First-principles data

cubic aluminum antimonide(110) surface, thickness t = 19.8 Å by DFT-LDA -> ionization potential (IP) 5.0 eV [lab value: ionisation energy 5.22 eV ((110) face)]
FeCoNi(11$\bar{2}$0) surface [P3m1], thickness t = 6.2 Å by DFT (r2SCAN) -> net magnetization 1.8 μB per atom
IrCoGeSi(100) surface [P2$_1$], thickness t = 9.3 Å by DFT (r2SCAN) -> work function 4.6 eV
LaScO$_3$ (lanthanum scandate) [C2/m] by SevenNet-l3i5 (machine-learned potential) -> average volume per atom 16 A^3/atom [lab value: LaScO3 (Pnma): volume 13.31 Å³/atom (diffraction)]
Ta$_2$NbC$_3$(100) surface [C2/m], thickness t = 13.3 Å by DFT (PBE) -> work function 3.4 eV
Ta$_2$ZnS$_4$ [P$\bar{3}$m1], sheet, 2 layers thick by LDA+SOC (remark: doubtful) -> average DOS within approximately ±0.2 eV of the Fermi level 0.122 states/eV per atom
Be$_5$Zr [P6/mmm], neutral zirconium vacancy (V$_{Zr}$), calculated in a cell of 54 atoms by DFT (r2SCAN) -> avg. 1NN radial relaxation around the defect (+ outward, − inward) -0.030 Å, largest atomic shift in the host crystal 0.236 Å
K2NaCl3 [P-3m1], (11-20) surface, 4.3 Å film by DFT (PBE) -> electron affinity 1.6 eV